formula; symmetry; system; theory; remark; highest zone-center phonon [cm-1]; observed
Sc₃Zr₂TiCo₆; Cmmm; (001)-plane biaxial strain: -1.2%; r2SCAN meta-GGA; "doubtful; without LO-TO splitting"; 287; -
Ta₃Cr; P4/mmm; (100)-plane biaxial strain: +1%; r2SCAN meta-GGA; without LO-TO splitting; 256; -
NaMgHgSb; F-43m; -; DFT (PBEsol); without LO-TO splitting; 181; -
AlSb; F-43m; at 1 GPa; DFT (PBEsol); without LO-TO splitting; 318; AlSb (F-43m) at ambient pressure: highest zone-centre phonon = 319 cm⁻¹ (infrared reststrahlen reflectivity)
TaNbPt₂S₆Se₂; Cm; under biaxial strain of -4.5% in the (001) plane, other dimensions fixed; rVV10; without LO-TO splitting; 395; -
Nb₃WSn₂; Amm2; -; r2SCAN meta-GGA; without LO-TO splitting; 225; -
ZrTiZnIn; P4mm; -; DFT (PBEsol); without LO-TO splitting; 231; -
Ti₂PtPdGa₂; P6̄m2; at 12 gigapascals; DFT (PBEsol); without LO-TO splitting; 326; -
Pb2Sn2Se2STe; Cm; +3% biaxial strain in the (001) plane, other dimensions held; PET-OMat-S (machine-learned potential); without LO-TO splitting; 162; -
TiSiC₂; P4̄m2; at 10 gigapascals; r2SCAN meta-GGA; without LO-TO splitting; 816; -
Cs₄Au₂PAs; Amm2; -; DFT (PBEsol); without LO-TO splitting; 296; -
In₃GaAlSb₅; R3m; sheared by +3% between the [0001] and [11̄00] axes; DFT (PBEsol); without LO-TO splitting; 308; -